Calculated properties

- Al6NbTa (space group C2/m), C2/m configuration, 83% heteroatomic pairs: PBEsol formation energy from the elements -0.38 eV/atom
- PtTiS2Se2 (space group P-3m1): rev-vdW-DF2 formation energy from the elements -0.88 eV/atom
- Tl3I2Br (space group P-6m2): MACE-MPA-0 (machine-learned potential) formation energy from the elements -0.86 eV/atom
- paraelectric NbLiO3: r2SCAN formation energy from the elements -2.77 eV/atom [expt.: NbLiO3 (hexagonal, R3c): formation enthalpy -1365.2 kJ/mol (298 K)]
- CsSrGa4H4 (space group P2/m): PET-OMat-S (machine-learned potential) formation energy from the elements -0.24 eV/atom
- TaYO4 (space group P-4m2): PBEsol formation energy from the elements -3.17 eV/atom [expt.: TaYO4 (M' monoclinic, P2/c): formation enthalpy -2067 kJ/mol (powder, 298 K, oxide melt solution calorimetry with literature oxide enthalpies)]
- TiP (space group P63/mmc): r2SCAN (remark: doubtful: it includes the strain energy of another functional's geometry) formation energy from the elements -1.17 eV/atom [expt.: formation enthalpy -283 kJ/mol (hexagonal, 298 K)]
- TiMoCo2 (space group Fm-3m): PET-OMat-S (machine-learned potential) formation energy from the elements -0.08 eV/atom
- Hg5S2Se2Te (space group I-4m2): PET-OMat-S (machine-learned potential) formation energy from the elements -0.15 eV/atom
- Co3Cu (space group I4/mmm): PBE formation energy from the elements 0.12 eV/atom
- Li2SrGa2 (space group I4/mmm): RPBE formation energy from the elements -0.28 eV/atom
- Sn5HfN8 (space group I-4): PBE (remark: doubtful: it includes the strain energy of another functional's geometry) formation energy from the elements 0.00 eV/atom
- ReNbSi (space group P-62m): PBE formation energy from the elements -0.51 eV/atom
- Nb3Ti3C4Si2 (space group P3m1): LDA (remark: doubtful: it includes the strain energy of another functional's geometry) formation energy from the elements -0.79 eV/atom
- SnPbS2 (space group P4/mmm): PBEsol formation energy from the elements -0.50 eV/atom
- AlIn3O6 (space group R32), R3 configuration, 38% heteroatomic pairs: MACE-MPA-0 (machine-learned potential) formation energy from the elements -2.04 eV/atom
- GaSc2N3 (space group Immm): PBEsol (remark: doubtful: it includes the strain energy of another functional's geometry) formation energy from the elements -1.39 eV/atom
- Hg4SSeTe2 (space group P3m1): r2SCAN (remark: doubtful) formation energy from the elements -0.17 eV/atom
- Sn2Cu3Au3 (space group Amm2): r2SCAN formation energy from the elements 0.03 eV/atom
- TaGeSi (space group P4mm): LDA formation energy from the elements -0.36 eV/atom
- Mn4N (space group Pm-3m): r2SCAN (remark: doubtful: it includes the strain energy of another functional's geometry) formation energy from the elements 0.05 eV/atom [expt.: formation enthalpy -30.5 kcal/mol (ε, 298 K)]
- Al3P2As (space group P3m1): PBE+D3 formation energy from the elements -0.62 eV/atom
- Ge7C (space group Pmn21): LDA formation energy from the elements 0.35 eV/atom
- Cd4HgS5 (space group R3m): PW91 formation energy from the elements -0.63 eV/atom